DFT-r2SCAN run on TiHfMoSi6 (P2) finished: theoretical energy band gap = 0.0 eV
AM05 run on CuAgCl2 (P-4m2) finished: electron band mass = 0.20 m_0
r2SCAN+rVV10 run on CoNiAgIr (Pmm2) finished: near-Fermi-level density of states (DOS, window half-width ≈ 0.2 eV) = 0.995 states/eV per atom, ⟨v_F⟩ = 2.667 10⁵ m/s, spin polarization ratio near the Fermi energy = -56.48 %, largest on-site spin moment = 2.136 μ_B
AM05 run on hcp Mg, uniaxial [11-20] strain of -1.2% finished: average volume per atom = 22 A^3/atom; vs measured: unstrained Mg (P63/mmc): volume 23.79 Å³/atom (diffraction)
DFT-r2SCAN run on NaBiTi2O6 (R3) finished: frequency of the lowest Γ-point optical mode (negative values denote imaginary frequencies) = 92.90 cm^-1
vdW-DF-cx run on RbScGeCl6 (P312) finished: average volume per atom = 30 A^3/atom
AM05 run on AlN (F-43m), shear strain of +3.6% between the [001] and [110] directions (remark: without LO-TO splitting) finished: top zone-centre optical mode = 662 cm^-1; vs measured: AlN (F-43m): highest zone-centre phonon 646 cm⁻¹ (film, infrared spectroscopic ellipsometry)
MACE-MPA-0 (machine-learned potential) run on In4GaP3As2 (R3m) finished: heat of formation = -0.2 eV per atom
DFT-HSE06 run on CuHg2GaSe4 (I-4), shear strain of +0.75% between the [110] and [001] directions finished: theoretical energy band gap = 0.5 eV
DFT-PBEsol run on HgCuSe2 (P3m1) finished: single-crystal elastic constant C33 = 117.4 GPa, single-crystal elastic constant C44 = 10.88 GPa, Hill-averaged Poisson ratio = 0.400, isotropic aggregate V_P = 3.270 km s⁻¹, isotropic aggregate V_S = 1.338 km s⁻¹, elastic Debye temperature θ_D = 157.1 K
DFT-r2SCAN run on CdMg3Se3Te (R3m) finished: heat of formation = -1.2 eV per atom
MACE-MPA-0 (machine-learned potential) run on Nb4Mo3Pt (Pmmm) finished: Hill-averaged shear modulus G_H = 79.73 GPa, Young's modulus E in the Hill approximation = 215.1 GPa, Hill-averaged Poisson ratio = 0.349, isotropic aggregate V_P = 5.718 km s⁻¹, isotropic aggregate V_S = 2.755 km s⁻¹, elastic Debye temperature θ_D = 359.4 K
DFT (LDA) run on MgGa2GeN4 (I-42m) finished: theoretical energy band gap = 2.3 eV
DFT-r2SCAN run on Ca2YS3 (P-3m1) finished: average volume per atom = 22 A^3/atom
DFT-PBEsol run on LiZn3 (P6_3/mmc) finished: phonon-limited in-plane resistivity ρ_ab at 300 K = 6.404 μΩ·cm, phonon resistivity ρ_ph parallel to c at T = 300 K = 6.506 μΩ·cm, λ_e-ph = 0.341, mean free path l_e of conduction electrons at 300 K = 16.34 nm
DFT-r2SCAN run on roaldite (Fe4N) finished: net magnetization = 2.2 μB/atom; vs measured: saturation moment per atom 1.8 μB
DFT-HSE06 run on SrMgAu2Sn (I-4m2) (remark: without LO-TO splitting) finished: top zone-centre optical mode = 216 cm^-1
r2SCAN50+SOC run on BaAg2Br8 (I422), +1% uniaxial strain along [110] (remark: doubtful: it relaxed to a cell whose proportions differ from the given one's by over 8%) finished: ΔE vs. the undeformed cell = 0.218 meV/atom, uniaxial stress (+ tensile, − compressive) = 0.202 GPa
LDA (VWN)+SOC run on CaYRh2 (P4/mmm) (remark: doubtful) finished: near-Fermi-level density of states (DOS, window half-width ≈ 0.2 eV) = 0.434 states/eV per atom, ⟨v_F⟩ = 5.913 10⁵ m/s
DFT-r2SCAN run on Al3PAs2 (P3m1), external pressure of 1.5 GPa finished: relative volume change = -1.766 %
DFT-PBEsol run on AgSnBr3 (P1) (remark: doubtful) finished: electron band mass = 0.47 m_0
HISS run on rock-salt TiN (Fm-3m) finished: theoretical energy band gap = 0.0 eV; vs measured: band gap 0 eV (rock-salt (B1), a metal, no gap)
DFT-PBEsol run on NbMo7 (I4/mmm) finished: near-Fermi-level density of states (DOS, window half-width ≈ 0.2 eV) = 0.584 states/eV per atom, Hill-averaged shear modulus G_H = 120.3 GPa, Young's modulus E in the Hill approximation = 313.7 GPa, single-crystal elastic constant C11 = 419.8 GPa, single-crystal elastic constant C12 = 217.8 GPa, single-crystal elastic constant C13 = 163.1 GPa
DFT-PBEsol run on CaPb2SnTe4 (P4/mmm) finished: hole eff. mass (directional harmonic avg.) = 0.118 m_0, Hill-averaged shear modulus G_H = 25.98 GPa, Young's modulus E in the Hill approximation = 65.14 GPa, single-crystal elastic constant C11 = 80.26 GPa, single-crystal elastic constant C12 = 47.56 GPa